Calculated properties

Task: estimate the PBEsol+D3(BJ) result for the (100) surface plane of ordered Sn$_{0.5}$Ge$_{0.5}$O$_2$ (space group Pmn2$_1$) (6.2 Å film).
Answer: IP 7.46 eV

Task: estimate the HSE06@PBE result for the (100) surface plane of HfSiO$_4$ (space group Pmn2$_1$) (7.5 Å film).
Answer: IP 7.43 eV

Task: estimate the r2SCAN meta-GGA result for a two-dimensional structure of BiSbSeTe$_2$ (space group Pm) (2 layers) (remark: doubtful).
Answer: IP 4.92 eV

Task: estimate the DFT (PBE) result for a sheet of Sb2Te3.
Answer: IP 4.94 eV

Q: What does PBE0@PBE give for the (110) surface plane of Pb$_3$S$_2$Se (space group I4/mmm) (11.9 Å film)?
A: The IP is 4.99 eV.

Task: estimate the AM05 result for the (11$\bar{2}$0) surface plane of In$_2$NAs (space group P3m1) (3.9 Å film).
Answer: IP 4.96 eV

Task: estimate the revTPSS result for a sheet of MoTe4Br.
Answer: IP 5.06 eV

Q: What does DFT-LDA give for a two-dimensional structure of GeSb$_2$Se$_4$ (space group R3m) (1 layer) (remark: doubtful)?
A: The IP is 5.93 eV.

Q: What does AM05 give for the (001) surface plane of CsSi (space group Cmcm) (7.8 Å film)?
A: The IP is 2.22 eV.

Task: estimate the DFT-LDA result for the (001) surface plane of CdSb (space group Pbca) (8.5 Å film).
Answer: IP 4.75 eV

Task: estimate the DFT-LDA result for the (11$\bar{2}$0) surface plane of ordered In$_{0.5}$Al$_{0.5}$P (space group P3m1) (6.0 Å film).
Answer: IP 5.76 eV

Task: estimate the revTPSS result for the (110) surface plane of MgCO$_3$ (space group Pnma) (4.7 Å film).
Answer: IP 6.77 eV

Task: estimate the rev-vdW-DF2 result for a sheet of Sn4S3Se5 (space group Pm) (1 layer) (remark: doubtful).
Answer: IP 6.20 eV

Task: estimate the DFT-LDA result for the (11$\bar{2}$0) surface plane of PbSnSTe (space group R3m) (6.6 Å film).
Answer: IP 4.53 eV

Q: What does PBE+D3 give for the (100) surface plane of lautite (CuAsS) (11.2 Å film)?
A: The IP is 4.28 eV.

Task: estimate the HSEsol result for a two-dimensional structure of Janus SnSSe (space group P3m1) (1 layer) (remark: doubtful).
Answer: IP 6.86 eV

Task: estimate the DFT (PBEsol) result for the (111) surface plane of Ge-I (16.4 Å film, hydrogen-capped).
Answer: IP 4.35 eV

Task: estimate the PBE+D3 result for a two-dimensional structure of ordered In$_{0.5}$Ga$_{0.5}$Se (space group R3m) (2 layers) (remark: doubtful).
Answer: IP 5.75 eV

Q: What does optB88-vdW give for the (010) surface plane of ordered Mg$_{0.5}$Zn$_{0.5}$O (space group Pmc2$_1$) (5.6 Å film)?
A: The IP is 5.32 eV.

Q: What does DFT (PBE) give for the (11$\bar{2}$0) surface plane of Hg$_2$ZnS$_2$Se (space group P3m1) (6.2 Å film)?
A: The IP is 5.68 eV.

Q: What does DFT (PBEsol) give for a (100) film of TaPO5 (about 10 Å thick (on the ordered crystal's own axes), with S for the outermost O)?
A: The IP is 6.25 eV.

Q: What does PBE0@PBE give for the (110) surface plane of 3C-SiC (4.6 Å film, hydrogen-capped)?
A: The IP is 6.26 eV.

Task: estimate the r2SCAN meta-GGA result for the (100) surface plane of SnO$_2$ (space group I$\bar{4}$) (10.0 Å film).
Answer: IP 8.30 eV
Experiment gives SnO2 (rutile, P42/mnm) an ionisation energy of 8.5 eV.

Task: estimate the HSE06@PBE result for the (010) surface of BaS2 (space group C2/c) (7.2 Å film).
Answer: IP 4.23 eV